Computed values

When Ge2 O6 Te1 (P31m, #157) is calculated with HSE06, the calculated minimum direct band gap is 3.34 eV.
When SrF2 (P4/nmm) is calculated with HSE06, the calculated minimum direct band gap is 8.77 eV.
We ran HSE06 on Al1 C3 N1 Si3 (P3m1, #156) and found that its calculated minimum direct band gap is 4.58 eV.
When ordered Hf0.5Zr0.5O2 (Cmmm, #65) is calculated with HSE06, the calculated minimum direct band gap is 5.37 eV and the density ρ is 7.29 g/cc.
We ran r2SCAN+rVV10 on Hf1 N2 O7 (R-3, #148) and found that its calculated minimum direct band gap is 4.08 eV.
We ran HSE06 on spinel MgSc2Se4 and found that its calculated minimum direct band gap is 2.03 eV. Experimentally, MgSc2Se4 (Fd-3m) has a band gap of 2.3 eV (powder, optical absorption).
When Cr1 Mo1 O6 Ti1 (Cmmm, #65) is calculated with r2SCAN+U, the calculated minimum direct band gap is 0.96 eV.
When In1 Mn1 O3 (R3m, #160) is calculated with HSE06, the calculated minimum direct band gap is 2.64 eV.
When cubic double perovskite Ba2YMoO6 is calculated with HSE06, the calculated minimum direct band gap is 1.49 eV.
When Nd1 S2 (Pnma, #62) is calculated with HSE06 (remark: 4f levels left out), the calculated minimum direct band gap is 1.80 eV.
We ran r2SCAN on AlPO4 (Cc) and found that its calculated minimum direct band gap is 6.26 eV.
We ran HSE06 on Ag1 S2 Sc1 (I41md, #109) and found that its calculated minimum direct band gap is 2.56 eV and its calculated SOC-corrected band gap is 1.52 eV.
We ran HSE06 on Cu2 Ho2 O5 (Pna21, #33) (remark: 4f levels left out) and found that its calculated minimum direct band gap is 3.65 eV.
We ran r2SCAN on Mn1 O1 S3 Sr2 (P1, #1) and found that its calculated minimum direct band gap is 2.31 eV.
We ran HSE06 on Ba1 Be5 P4 (I-4, #82) and found that its calculated minimum direct band gap is 1.39 eV.
We ran HSE06 on Hf1 O6 Th2 (P2/c, #13) and found that its calculated minimum direct band gap is 6.44 eV.
We ran HSE06 on Si1 Te1 (Cmc21, #36) and found that its calculated minimum direct band gap is 1.08 eV.
We ran r2SCAN+rVV10 on Br1 H1 O1 Sn1 (P21/c, #14) and found that its calculated minimum direct band gap is 3.18 eV.
When KNaNb2O4 (P-3m1) is calculated with HSE06, the calculated minimum direct band gap is 2.34 eV and the calculated SOC-corrected band gap is 2.12 eV.
We ran r2SCAN+rVV10 on Ti2SnO5 (P21/c) and found that its calculated minimum direct band gap is 1.87 eV.
We ran r2SCAN+U on Ir1 Ni3 O5 (C2/m, #12) and found that its calculated minimum direct band gap is 0.40 eV.
We ran r2SCANh on H6 Na2 Ni1 (Fm-3m, #225) and found that its calculated minimum direct band gap is 4.85 eV, its density ρ is 2.12 g/cc and its energy relative to the most stable decomposition products is -33 meV atom⁻¹.
When Ac2 O5 Si1 (P21/c, #14) is calculated with HSE06, the calculated minimum direct band gap is 5.57 eV.
We ran r2SCAN on Al2 O5 W1 (Pnnm, #58) and found that its calculated minimum direct band gap is 0.73 eV.